Calculated properties

Al8C3Si3 (P1, No. 1)
functional: PW91
electronic DOS in a window of about ±0.4 eV centered on the Fermi energy: 0.208 states/eV per atom

Cd3ZnSe2Te2 (P3m1, No. 156), neutral Cd antisite on the Se site (next to 1 Cd and 3 Zn), 32-atom supercell, elemental reference states
functional: MACE-MPA-0 (machine-learned potential)
E_f: 2.51 eV

(11-20)-oriented InGa2SbAs2 surface (P3m1, No. 156), slab thickness = 10.7 Å
functional: MACE-MPA-0 (machine-learned potential)
surface energy σ: 0.45 J m⁻²

GaAl3As4 (P1, No. 1), neutral Ga-site vacancy, 32-atom simulation cell
functional: DFT-LDA
calculated largest spacing between adjacent energy levels near the Fermi level: 1.236 eV
calculated HOMO-LUMO gap: 0.000 eV
measured: undoped Ga0.25Al0.75As (alloy, F-43m): band gap = 2.0 eV (300 K, indirect, Schottky barrier photoresponse)

GeSb2Se2Te2 (R3m), neutral Te vacancy (3-fold site), 28-atom cell, from the pure elements
functional: r2SCAN+rVV10
E_f: 1.50 eV

chalcopyrite silver aluminum sulfide (I-42d, No. 122)
functional: GGA-PBE
frequency of the highest optical mode at Γ in the computed cell: 419.5 cm⁻¹

HfSTe (P3m1), sheet, 2 layers
functional: rev-vdW-DF2
remark: doubtful
work function φ: 4.71 eV

SiGe (P1)
functional: r²SCAN
ρ: 4.315 g/cc
avg. NN distance rNN: 2.390 Å
lattice parameter a: 5.776 Å
lattice parameter b: 5.890 Å
lattice parameter c: 5.891 Å
avg. distance from Ge to its 4 NNs: 2.443 Å

SrZrB4C4 (P4/m, No. 83), Ba incorporated on the Sr sublattice, 1 out of 4
functional: SevenNet-l3i5 (machine-learned potential)
substitution energy: 1.05 eV

PdZn, film, in (101) orientation,, thickness ~9 Å, Au replacing the outermost Zn atoms
functional: GGA-PBE
avg. NN distance rNN: 2.611 Å
distance between the outermost atomic planes: 7.179 Å
substituent–host NN distance in the slab: 2.704 Å

Ga2Al3As3Sb2 (Cm, No. 8)
functional: GGA-PBE
V/N: 26.2 Å^3/atom

TiSiO4 (C2/m), neutral Ti vacancy, 36-atom cell
functional: GGA-PBE
total magnetization of the cell: 0.000 Bohr magnetons
maximum spin magnetic moment on a single atom: 0.000 Bohr magnetons

(010)-oriented CaHfPt2 surface (Amm2, No. 38), slab thickness = 8.5 Å
functional: GGA-PBEsol
work function φ: 3.14 eV

pyrochlore lanthanum hafnate
functional: GGA-PBEsol
V/N: 13.9 Å^3/atom

CsGdCdTe3 (Cmcm, No. 63), Sb incorporated on the Te sublattice (3-fold site), 1 out of 18
functional: r²SCAN
total magnetization of the cell: 41 Bohr magnetons
maximum spin magnetic moment on a single atom: 7.017 Bohr magnetons

(110)-oriented CoAgAl2 surface (P4/mmm, No. 123), slab thickness = 4.0 Å
functional: vdW-DF-C09
remark: doubtful
spin polarisation in the vicinity of the Fermi level: -8.06 %

HfTaSe3Te (Pm)
functional: r2SCAN+D3(BJ)
lattice parameter a: 6.336 Å
lattice parameter b: 3.651 Å
lattice parameter c: 12.78 Å
angle between the a and c axes of the conventional cell: 90.12 degrees

(001)-oriented monoclinic silver carbonate surface, slab thickness = 4.9 Å
functional: r²SCAN
ionization potential: 5.91 eV

KFeTe2 (C2/c, No. 15), Co incorporated on the Fe sublattice, biaxial ε∥ = +3% on (010), doping level 1/8
functional: GGA-PBE
remark: doubtful: the moment doesn't fit the electron count, so bands are partly filled on this k-mesh
total magnetization of the cell: 1.739 Bohr magnetons
maximum spin magnetic moment on a single atom: 2.945 Bohr magnetons

ScCd3 (P63/mmc), (0001) surface, 4.8 Å film
functional: GGA-PBEsol
surface energy σ: 0.95 J m⁻²

(010)-oriented MnNiP surface (Pnma, No. 62), slab thickness = 3.4 Å
functional: PET-OMat-S (machine-learned potential)
surface energy σ: 1.68 J m⁻²

HfOs2 Laves phase
functional: GGA-PBEsol
remark: doubtful: it includes the strain energy of another functional's geometry
ΔHf: -0.37 eV per atom

BaCu3Ga4 (P4/mmm, No. 123)
functional: GGA-PBEsol
electronic DOS in a window of about ±0.4 eV centered on the Fermi energy: 0.431 states/eV per atom

Cd3SeTe2 (I-4m2), (100) surface, 9.0 Å film
functional: MACE-MPA-0 (machine-learned potential)
surface energy σ: 0.18 J m⁻²

Ag3AsS4 (silver thioarsenate) (P-43m, No. 215), neutral As antisite on the S site, 32-atom supercell, elemental reference states
functional: DFT-LDA
remark: doubtful: it includes the strain energy of another functional's geometry
E_f: 1.15 eV

CuTaS3 (Pnma), (001) surface, 5.8 Å film
functional: HSE
calculated VBM–CBM gap: 1.30 eV
measured: bulk CuTaS3 (Pnma): band gap = 1.24 eV (photoluminescence)

In2GaAlN4 (I-4, No. 82), Hg incorporated on the Ga sublattice, 1 out of 4
functional: GGA-PBE
lattice parameter a: 4.796 Å
lattice parameter c: 9.559 Å
⟨d⟩ from the doped site to its 4 NNs: 2.258 Å
relative change in volume per atom: 2.623 %

AlN (aluminum nitride), (10-10)-oriented surface, slab thickness = 10.8 Å
functional: PBE+D3(BJ)
remark: doubtful: it includes the strain energy of another functional's geometry
surface energy σ: 2.61 J m⁻²

Li2BaCaH6 (Fm-3m, No. 225)
functional: DFT-LDA
reciprocal of the direction-averaged inverse hole effective mass: 0.280 m0
GH: 52.17 GPa
Young's modulus (Voigt–Reuss–Hill average): 116.2 GPa
frequency of the highest optical mode at Γ in the computed cell: 1212 cm⁻¹
ν (Hill average): 0.114
longitudinal wave velocity of the polycrystalline aggregate: 6.166 km s⁻¹

SrPd2As2 (P4/nmm, No. 129)
functional: WC
electronic DOS in a window of about ±0.2 eV centered on the Fermi energy: 0.527 states/eV per atom

Ge3Si3N8 (P31c, No. 159), neutral N-site vacancy (next to 1 Ge and 2 Si), 28-atom supercell, elemental reference states
functional: GGA-PBEsol
E_f: 4.45 eV

SnPbSeTe (R3m), Bi substituting for Sn, 1 in 7
functional: rVV10
remark: doubtful
lattice parameter c: 22.28 Å